First-principles data

zinc-blende BeSe (space group F4̄3m) by r²SCAN => mean κ_lat (T = 300 K) 102.0 W/m-K, orientation-averaged phonon thermal conductivity at 300 K for isotopically pure material 248.2 W/m-K
ordered Ga₀.₅Al₀.₅N (space group R3̄m), at p = 3 GPa by PBEsol (remark: doubtful) => mean κ_lat (T = 300 K) 20.62 W/m-K, phonon thermal conductivity κph in the plane normal to c at 300 K 20.74 W/m-K, lattice contribution to the c-axis thermal conductivity at 300 K 20.38 W/m-K, orientation-averaged phonon thermal conductivity at 300 K for isotopically pure material 20.78 W/m-K
O3-CoNaO₂ (space group R3̄m) by PBEsol => mean κ_lat (T = 300 K) 35.37 W/m-K, phonon thermal conductivity κph in the plane normal to c at 300 K 46.73 W/m-K, orientation-averaged phonon thermal conductivity at 300 K for isotopically pure material 35.39 W/m-K [observed: thermal conductivity 37 W/(m K) (in the basal plane, 300 K)]
gallium aluminum nitride (Ga₂AlN₃) (space group P31m) by PET-OMat-S (machine-learned potential) => mean κ_lat (T = 300 K) 104.8 W/m-K, phonon thermal conductivity κph in the plane normal to c at 300 K 107.5 W/m-K, lattice contribution to the c-axis thermal conductivity at 300 K 99.38 W/m-K, orientation-averaged phonon thermal conductivity at 300 K for isotopically pure material 111.1 W/m-K
ordered MgSe₀.₅S₀.₅ (space group P3m1), (2+2) SL by r²SCAN => mean κ_lat (T = 300 K) 15.29 W/m-K, phonon thermal conductivity κph in the plane normal to c at 300 K 18.57 W/m-K, lattice contribution to the c-axis thermal conductivity at 300 K 8.716 W/m-K, orientation-averaged phonon thermal conductivity at 300 K for isotopically pure material 16.26 W/m-K
ordered Mg₀.₇₅Zn₀.₂₅Te (space group P4̄3m) by PBEsol => mean κ_lat (T = 300 K) 8.163 W/m-K, orientation-averaged phonon thermal conductivity at 300 K for isotopically pure material 8.421 W/m-K
ordered Sn₀.₂₅Si₀.₇₅ (space group P3m1) by PET-OMat-S (machine-learned potential) => mean κ_lat (T = 300 K) 38.63 W/m-K, phonon thermal conductivity κph in the plane normal to c at 300 K 44.52 W/m-K, lattice contribution to the c-axis thermal conductivity at 300 K 26.87 W/m-K, orientation-averaged phonon thermal conductivity at 300 K for isotopically pure material 42.62 W/m-K
ordered Cd₀.₁₂₅Hg₀.₁₂₅Zn₀.₇₅Te (space group P3m1) by PBEsol (remark: doubtful) => mean κ_lat (T = 300 K) 2.642 W/m-K, phonon thermal conductivity κph in the plane normal to c at 300 K 3.208 W/m-K, lattice contribution to the c-axis thermal conductivity at 300 K 1.510 W/m-K, orientation-averaged phonon thermal conductivity at 300 K for isotopically pure material 2.701 W/m-K